Simulation summary

Compound	Space group	Case	Theory	Remark	Result	measured
NiWO4	P2/c	+3% biaxial strain in the (100) plane	HISS	not the ground state	magnetization M 0.33 Bohr magnetons per atom	-
AuCu	No. 221	-	DFT-HSE06	-	ΔHf -0.07 eV atom⁻¹	AuCu (AuCu I, P4/mmm): formation enthalpy = -17.9 kJ/mol (298 K)
BaFBr	No. 187	-	r²SCAN-L	-	volume per atom 26.5 Å3/atom	BaFBr (P4/nmm): volume = 25.20 Å³/atom (diffraction)
CoRh2Pt	I-4m2	-	DFT-HSE06	doubtful: the run may have ended in a false, metastable or unconverged electronic or spin state; without LO-TO splitting	highest-frequency Γ mode without LO–TO splitting 241 cm-1	-
BaPt3	No. 166	-4.5% uniaxial strain along [11-20]	DFT-HSE06	-	calculated bandgap energy 0.00 eV	-
YSc2InN4	No. 65	+0.5% biaxial strain in the (001) plane	DFT-r2SCAN	-	lattice parameter a 6.552 Å; cell length b 9.426 Å; c lattice constant 3.292 Å; mass per unit volume 5.712 g/cc; average nearest-neighbor distance 2.318 Å; min. Sc–1NN distance 2.322 Å	-
Mg2GeZn2O5	R3m	-	DFT-PBEsol	-	ΔHf -1.74 eV atom⁻¹	-
RaAuSeF	No. 129	-	EV93	-	harmonic average of the effective mass of holes over crystal directions 0.593 m_e	-
ScPdAuZn	F-43m	-	DFT-HSE06	-	elastic stiffness coefficient c44 48.01 GPa; Poisson's ratio from the Hill-averaged bulk and shear moduli 0.387	-
Mg3Cd2	No. 12	-	DFT (LDA)	-	density of states N(E) averaged over approximately EF ± 0.4 eV 0.329 states/eV per atom	-
Li2AgBiF6	No. 146	-	DFT-r2SCAN	-	lowest zone-center optical phonon frequency (negative if imaginary) 74.04 cm-1; average ε∞ 2.885; isotropically averaged refractive index n(λ → ∞) 1.699; ne − no -0.029	-
TaNb3As2P2	Cm	-	DFT-r2SCAN	-	mass per unit volume 8.341 g/cc; average nearest-neighbor distance 2.554 Å; lattice parameter a 12.08 Å; cell length b 3.387 Å; c lattice constant 6.806 Å; angle β between the conventional lattice vectors a and c 106.3 degrees	-
AgInCl4	No. 82	-	DFT-PBEsol	without LO-TO splitting	highest-frequency Γ mode without LO–TO splitting 310 cm-1	-
tetragonal scheelite BiVO4	-	+1% uniaxial strain along [001]	DFT (LDA)	-	calculated bandgap energy 2.06 eV	-
TiMoPtNi	Pmmm	-	PET-OMat-S (machine-learned potential)	without LO-TO splitting	highest-frequency Γ mode without LO–TO splitting 278 cm-1	-
dolomite-type SrMgC2O6	-	-	SevenNet-l3i5 (machine-learned potential)	without LO-TO splitting	highest-frequency Γ mode without LO–TO splitting 1406 cm-1	-
VRh	No. 65	-	HISS	-	volume per atom 13.1 Å3/atom	VRh (P4/mmm): volume = 13.58 Å³/atom (diffraction)
TaTe2H	No. 160	-	MACE-MPA-0+D3(BJ) (machine-learned potential)	-	G_VRH 31.68 GPa; E_Hill 79.93 GPa; elastic stiffness coefficient c11 151.7 GPa; elastic stiffness coefficient c12 54.00 GPa; elastic stiffness coefficient c13 20.42 GPa; elastic stiffness coefficient c33 65.63 GPa	-
Cu3Sn4	No. 12	on the lattice of Au3Sn4	DFT-r2SCAN	without LO-TO splitting	highest-frequency Γ mode without LO–TO splitting 123 cm-1	-
Na4H2O2BrCl	No. 6	-	PBEsol+D3(BJ)	-	volume per atom 14.9 Å3/atom	-
Sn2C	No. 225	-	DFT-r2SCAN	-	mass per unit volume 6.587 g/cc; average nearest-neighbor distance 2.733 Å; lattice parameter a 6.312 Å; average of the 4 shortest interatomic distances from the Sn site 2.733 Å	-
delafossite PtCoO2	-	-	DFT-r2SCAN	-	bulk resistivity at room temperature 3.5 μΩ·cm	resistivity = 2.1 μΩ cm (delafossite, single crystal, in the basal plane, 295 K, four-probe a.c. transport)
LaInSc2Te2	P4mm	-	AM05	-	density of states N(E) averaged over approximately EF ± 0.4 eV 0.948 states/eV per atom	-
Sc2SiGeO7	Cm	-	DFT-r2SCAN	-	lattice parameter a 6.527 Å; cell length b 8.599 Å; c lattice constant 4.809 Å; mass per unit volume 3.817 g/cc; average nearest-neighbor distance 1.746 Å; angle β between the conventional lattice vectors a and c 102.7 degrees	-
InGa2Al2As5	No. 119	-	DFT-r2SCAN	-	lattice parameter a 4.070 Å; c lattice constant 28.84 Å; mass per unit volume 4.747 g/cc; average nearest-neighbor distance 2.479 Å	-
HfRh2Cu	P4/mmm	-	DFT-PBEsol	without LO-TO splitting	highest-frequency Γ mode without LO–TO splitting 218 cm-1	-
SnGe3S8	No. 12	-	PET-MAD-S 1.6+D3(BJ) (machine-learned potential)	-	G_VRH 25.27 GPa; E_Hill 64.77 GPa; Poisson's ratio from the Hill-averaged bulk and shear moduli 0.281	-
PrMn2Ge2	I4/mmm	-	DFT-PBEsol	doubtful: the run may have ended in a false, metastable or unconverged electronic or spin state	lattice parameter a 3.912 Å; c lattice constant 10.89 Å	a = 4.117, c = 10.902 Å (ThCr2Si2 type, powder, X-ray diffraction)
Al2STeSe	No. 9	-	MACE-MPA-0 (machine-learned potential)	-	ΔHf -0.77 eV atom⁻¹	-
tI16-B2CO	-	at 5 GPa	DFT-PBEsol	without LO-TO splitting	highest-frequency Γ mode without LO–TO splitting 1228 cm-1	-
MgZnSi	No. 216	on the lattice of MgZnGa	DFT-r2SCAN	without LO-TO splitting	highest-frequency Γ mode without LO–TO splitting 229 cm-1	-
TaW4Mo	No. 164	-	MACE-MPA-0 (machine-learned potential)	-	volume per atom 16.3 Å3/atom	-